hexagonal Nb2Co3Ge in P6_3/mmc, no. 194 | DFT-r2SCAN | Co NQCC (absolute value) 32.4 MHz | Co NQR frequency ν_NQR (highest line) 6.91 MHz | electric field gradient (EFG) Vzz at germanium nuclei 1.01 ×10²¹ V/m² | germanium electric field gradient (EFG) asymmetry parameter 0.00 | Ge NQCC (absolute value) 4.76 MHz | Ge NQR frequency ν_NQR (highest line) 0.794 MHz
RbCaBr3 in Pnma | r2SCAN+rVV10 | electric field gradient (EFG) Vzz at rubidium nuclei -1.27 ×10²¹ V/m² | rubidium electric field gradient (EFG) asymmetry parameter 0.58 | Rb NQCC (absolute value) 4.11 MHz | Rb NQR frequency ν_NQR (highest line) 2.17 MHz | electric field gradient (EFG) Vzz at calcium nuclei 0.27 ×10²¹ V/m² | calcium electric field gradient (EFG) asymmetry parameter 0.53
alluaudite-type NaCdIn2(PO4)3 | r2SCAN shifted to the HSE06 gap | refractive index at 589 nm at 47° to the c axis 1.66 | nb(589 nm) 1.68 | refractive index at 589 nm for light polarized at 22° to a 1.69
Sm3TaO7 in Cmcm | r2SCAN shifted to the HSE06 gap | refractive index na at 589 nm 2.08 | nb(589 nm) 2.07 | refractive index for 589 nm light polarised parallel to the c-axis 2.03
orthorhombic Pd3Pt3Ge2 in Pmmm, no. 47 | DFT-r2SCAN | spectral reflectance R(λ) at 450 nm 66 % | spectral reflectance R(λ) at 550 nm 64 % | spectral reflectance R(λ) at 633 nm 62 % | spectral reflectance R(λ) at 650 nm 62 %
monoclinic K4(Se2)(SeH)2 in C2/m, no. 12 | r2SCAN+rVV10 | mean atoms-in-molecules (AIM) charge on K 0.81 e | mean atoms-in-molecules (AIM) charge on H -0.13 e | mean atoms-in-molecules (AIM) charge on Se -0.74 e
monazite-type PrVO4 | DFT-r2SCAN (remark: 4f levels left out) | calculated Eg (direct) 3.96 eV; vs expt.: PrVO4 (I41/amd): band gap = 3.06 eV (optical absorption)
MgZnSeS in P3m1 | DFT-r2SCAN | G-modulus 23.5 GPa | Young's modulus 62.5 GPa | lateral contraction ratio ν 0.33 | density ρ 3.66 g cm⁻³ | B 61.6 GPa | universal anisotropy index (5G_V/GR + KV/KR − 6) 0.22